Calculated properties

Formula; Symmetry; System; experiment; Functional; Remark; Result
KMgSb; P4/nmm; -3% biaxial strain in the (001) plane; -; DFT-PBE; -; "strain energy per atom 10.04 meV/atom; half-trace of the in-plane stress tensor (compression negative) -1.717 GPa"
IrPtAu2; P-6m2; -; -; DFT-PBE; -; V/N 16 A^3/atom
ordered ZnSe₀.₄Te₀.₆; #119; ε_[001] = +1.5%, uniaxial; -; DFT-PBE; -; V/N 27 A^3/atom
ordered Hf₀.₆Zr₀.₄N; #166; -; -; DFT-PBE; -; DOS within ~0.2 eV of EF 0.334 states/eV per atom
wurtzite CdS; P63mc; -; volume = 25.12 Å³/atom (diffraction); AM05; -; V/N 25 A^3/atom
Al₇N₂P₃As₂; #44; ε_[001] = +3%, uniaxial; -; GFN1-xTB (tight binding); -; "strain energy per atom 3.033 meV/atom; uniaxial tensile stress (negative in compression) 1.818 GPa"
Al₃In₃N₂As₄; #156; -; -; DFT-PBEsol; -; "unit-cell parameter a 3.856 angstrom; lattice parameter c 19.43 angstrom; density 4.999 g/cm^3; average nearest-neighbor distance ⟨dNN⟩ 2.285 angstrom; smallest first-neighbour distance of aluminum 1.881 angstrom; longest center-to-vertex distance in the Al coordination polyhedron 2.460 angstrom"
PdZnO₂; #53; -; -; DFT-PBE; -; hole effective mass mh* harmonically averaged over directions 1.225 mₑ
In₄NAsSb₂; #160; -; -; DFT (LDA); -; "density 6.081 g/cm^3; average nearest-neighbor distance ⟨dNN⟩ 2.492 angstrom; unit-cell parameter a 4.194 angstrom; lattice parameter c 42.57 angstrom; average first-shell bond length around the In site 2.567 angstrom"
In3Bi; Fm-3m; on the lattice of Li3Bi; -; DFT-PBE; doubtful; "DOS within ~0.2 eV of EF 0.512 states/eV per atom; average electron speed at the Fermi level 11.24 10⁵ m/s"
ZrTa2C3; P-3m1; +1.6% uniaxial strain along [0001]; -; DFT-r2SCAN; -; "unit-cell parameter a 3.194 angstrom; lattice parameter c 7.997 angstrom; density 11.49 g/cm^3; average nearest-neighbor distance ⟨dNN⟩ 2.256 angstrom; smallest first-neighbour distance of tantalum 2.235 angstrom; longest center-to-vertex distance in the Ta coordination polyhedron 2.256 angstrom"
ordered AlAs₀.₅Sb₀.₅; #160; (112̄0)-plane biaxial strain: -1%; -; DFT-PBE; without LO-TO splitting; highest Γ-point phonon frequency 354 cm^-1
CdFeCs₂C₆N₆; #225; (001)-plane biaxial strain: -2.4%; -; SevenNet-0 (machine-learned potential); -; "strain energy per atom 6.357 meV/atom; half-trace of the in-plane stress tensor (compression negative) -2.489 GPa"
ordered InSe₀.₂₅S₀.₇₅; #164; ordered P3̄m1 structure with 17% unlike-atom pairs; -; r2SCAN+D3(BJ); -; "hole effective mass mh* harmonically averaged over directions 0.323 mₑ; energy relative to the P3m1 ordering 0.022 meV/atom"
Ge₂SbAlS₅; -; two-dimensional crystal; -; DFT-HSE06; -; calculated VBM–CBM gap 0.9 eV
InScSe₂Te; #160; -; -; PET-OMat-S+D3(BJ) (machine-learned potential); doubtful: the cell is unstable against strain in DFT; "elastic tensor component C11 66.58 GPa; elastic tensor component C12 52.28 GPa; elastic tensor component C13 22.67 GPa; elastic tensor component C33 49.06 GPa; elastic tensor component C44 0.16 GPa"
NbScSr₄O₈; #12; -; -; SevenNet-l3i5 (machine-learned potential); -; ΔEf -3.0 eV atom⁻¹
ordered Hg₀.₈Zn₀.₂Se; #160; -; -; RPBE; -; calculated VBM–CBM gap 0.0 eV
HfGe₂SiO₈; #35; -; -; DFT-PBEsol; -; "shear modulus (VRH average) 130.5 GPa; Hill Young's modulus EH 330.8 GPa; hole effective mass mh* harmonically averaged over directions 1.579 mₑ"
SnPbK₂ICl₅; #47; -; -; DFT-PBE; -; V/N 39 A^3/atom
ScCsCl₄; #137; (001)-plane biaxial strain: +1%; -; rev-vdW-DF2; -; hole effective mass mh* harmonically averaged over directions 2.070 mₑ
PbHgS2; P3m1; -; -; PET-OMat-S (machine-learned potential); without LO-TO splitting; highest Γ-point phonon frequency 242 cm^-1
vacancy-ordered double perovskite PbCs₂Cl₆; #225; -; -; DFT-PBEsol; -; calculated VBM–CBM gap 1.3 eV
Y2Sc4InN7; I4mm; -; -; DFT-PBEsol; doubtful: the gap is so narrow that the bands may be crossed or inverted; calculated Eg (direct) 0.066 eV
ordered Co₂Ge₀.₂₅Si₀.₇₅; #6; -; -; DFT-PBEsol; -; V/N 10 A^3/atom
VHfN₂F₂; #6; applied [100]–[010] shear of +1.5%; -; DFT-PBEsol; -; magnetization M 0.2 Bohr magnetons per atom
RbNaH2O2; Pm; +1% biaxial strain in the (001) plane; -; SevenNet-0 (machine-learned potential); -; frequency of the lowest Γ-point optical mode (negative values denote imaginary frequencies) 67.58 cm^-1
ordered TiSi₀.₅Ge₀.₅; #51; (010)-plane biaxial strain: -1%; -; DFT-r2SCAN; -; "DOS within ~0.2 eV of EF 0.366 states/eV per atom; strain energy per atom 2.061 meV/atom; half-trace of the in-plane stress tensor (compression negative) -1.674 GPa"
TiZrBa₂O₆; #38; -; -; DFT-PBEsol; -; ΔEf -3.3 eV atom⁻¹
SnVTe₄; #10; -; -; rVV10; not the ground state; V/N 30 A^3/atom
Mg₃PAs; #67; -; -; AM05; -; ΔEf -0.4 eV atom⁻¹
PbGe₃S₄; #8; -; -; DFT-PBEsol; -; "density 5.439 g/cm^3; average nearest-neighbor distance ⟨dNN⟩ 2.441 angstrom; unit-cell parameter a 11.45 angstrom; cell parameter along the b axis 7.678 angstrom; lattice parameter c 4.047 angstrom; cell angle beta (conventional cell) 108.2 °"